DFT results

Within GGA-PBEsol, the zinc aluminum hafnium nitride ZnAl2HfN4 (I-42m) is found to have an elastic modulus C33 of 265.8 GPa, an elastic modulus C44 of 95.74 GPa, a Hill-averaged Poisson ratio of 0.322, a polycrystalline longitudinal sound velocity of 6.666 km/s, a polycrystalline transverse sound velocity of 3.418 km/s and a θ_D from the mean sound velocity of 500.8 K.
Within HSE, the barium tungsten oxide BaWO4 (I4_1/amd) is found to have an elastic modulus C33 of 129.7 GPa, an elastic modulus C44 of 16.15 GPa, a Hill-averaged Poisson ratio of 0.368, a polycrystalline longitudinal sound velocity of 3.695 km/s, a polycrystalline transverse sound velocity of 1.690 km/s and a θ_D from the mean sound velocity of 211.1 K.
Within HSE, BaMoO4 (I41/amd) is found to have an elastic modulus C33 of 134.4 GPa, an elastic modulus C44 of 16.21 GPa, a Hill-averaged Poisson ratio of 0.371, a polycrystalline longitudinal sound velocity of 4.132 km/s, a polycrystalline transverse sound velocity of 1.872 km/s and a θ_D from the mean sound velocity of 234.9 K. When BaMoO4 (I41/a) is measured, the Debye temperature is 295 K (calorimetric, relaxation calorimetry at very low temperatures).
the zinc hafnium fluoride ZnHfF6 (P-31c) was studied in GGA-PBEsol, where its elastic modulus C33 equals 84.18 GPa, its elastic modulus C44 equals 38.35 GPa, its Hill-averaged Poisson ratio equals 0.101, its polycrystalline longitudinal sound velocity equals 3.359 km/s, its polycrystalline transverse sound velocity equals 2.238 km/s and its θ_D from the mean sound velocity equals 302.7 K.